## Ba1 In2 La2 S7 (space group Pbam), on the r2SCAN structure
evGW0 results
calculated smallest direct gap: 2.79 eV

## cubic EuF2
AM05 results
Eu spin moment: 6.71 μB

## Cs2 O12 Te1 W3 (space group P63)
PBE+U results
lattice parameter a: 7.392 Å
unit-cell edge length c: 12.997 Å
experiment: a = 7.328, c = 12.408 Å (296 K, diffraction)

## B21 W5 (space group P63/m)
optB86b-vdW results
formation energy per atom: -0.22 eV atom⁻¹

## B4 W1 (space group P63/mmc)
LDA results
elastic constant C33: 1036 GPa
elastic constant C44: 178 GPa
elastic constant C66: 227 GPa

## Cs2 F6 K1 Mn1 (space group Fm-3m)
optB88-vdW results
formation energy per atom: -2.95 eV atom⁻¹

## chalcopyrite CuGaSe2 (space group I-42d)
rVV10 results
volume: 23.1 A^3/atom
experiment: volume 21.76 Å³/atom (293 K, diffraction)

## half-Heusler ZrCoSb
r2SCANh results
bulk modulus: 152 GPa
experiment: bulk modulus 135 GPa